Calculated properties

cubic EuNbO3
functional: MACE-MPA-0 (machine-learned potential)
volume per atom: 13.6 A^3/atom
expt.: EuNbO3 (Imma): volume 12.99 Å³/atom (300 K, diffraction)

ordered Hf0.5Zr0.5O2 in I4_1/a, No. 88, +1.6% strain applied along the [001] axis
functional: DFT (PBE)
volume per atom: 11.6 A^3/atom

C2Cr4SiZn in P-6m2, No. 187
functional: DFT (PBE)
volume per atom: 10.8 A^3/atom

ordered Sn0.5Ge0.25Si0.25 in P3m1, No. 156
functional: DFT-LDA
volume per atom: 27.4 A^3/atom

ScSeTeTl in R3m, No. 160
functional: MACE-MPA-0 (machine-learned potential)
volume per atom: 29.4 A^3/atom

Al2As2BSb in P3m1, No. 156
functional: PET-OMat-S (machine-learned potential)
volume per atom: 22.4 A^3/atom

w-BN in P6_3mc, No. 186
functional: RPBE
volume per atom: 6.0 A^3/atom
expt.: BN (F-43m): volume 5.91 Å³/atom (diffraction)

Ta3W3N4 in P4mm, +1.5% uniaxial strain along [001]
functional: PET-OMat-S (machine-learned potential)
volume per atom: 12.0 A^3/atom